* Al$_{6}$C$_{3}$O$_{2}$ in R$\bar{3}$m: GGA-PBE formation energy -0.69 eV/atom
* MoSeTe, 2D form, uniaxial ΔL/L$_{0}$ = +0.75% along the in-plane direction orthogonal to a shortest lattice vector: PET-OMat-S (machine-learned potential) energy relative to the unstrained cell 0.525 meV/atom, uniaxial stress, positive in tension 0.628 N/m
* hcp Cu, (0001) in-plane biaxial strain of +1%: EAM (force field) lowest optical phonon at the zone centre (negative if imaginary) 115.5 cm⁻¹
* SnGeO$_{4}$ in Cmmm, (001) in-plane biaxial strain of -2%: GGA-PBEsol volume 10.5 Å³/atom
* YAlO$_{3}$ in Imma, +1.5% axial strain along [001] at fixed cross-section: GGA-PBEsol lowest optical phonon at the zone centre (negative if imaginary) 109.4 cm⁻¹, mean electronic relative permittivity 4.269, long-wavelength refractive index (mean over directions) 2.066 [expt.: unstrained YAlO3 (Pnma): refractive index 1.95 (298 K, Ce-activated); unstrained YAlO3 (orthorhombic distorted perovskite (Pbnm), Pnma): electronic permittivity 3.625 (single crystal, along b, 300 K, spectroscopic ellipsometry)]
* corundum V$_{2}$O$_{3}$: GGA-PBEsol (remark: doubtful) density of states within about 0.2 eV of the Fermi level 0.303 states/eV per atom, spin polarisation near the Fermi level 19.77 %
* PbGe$_{7}$ in P3m1: revTPSS density of states within about 0.2 eV of the Fermi level 0.140 states/eV per atom
* Ba$_{2}$BiTaO$_{6}$ in P4/mmm: GGA-PBE lattice constant a 4.323 Å, lattice constant c 8.705 Å, density 7.765 g/cm³, mean distance to the nearest neighbour 2.269 Å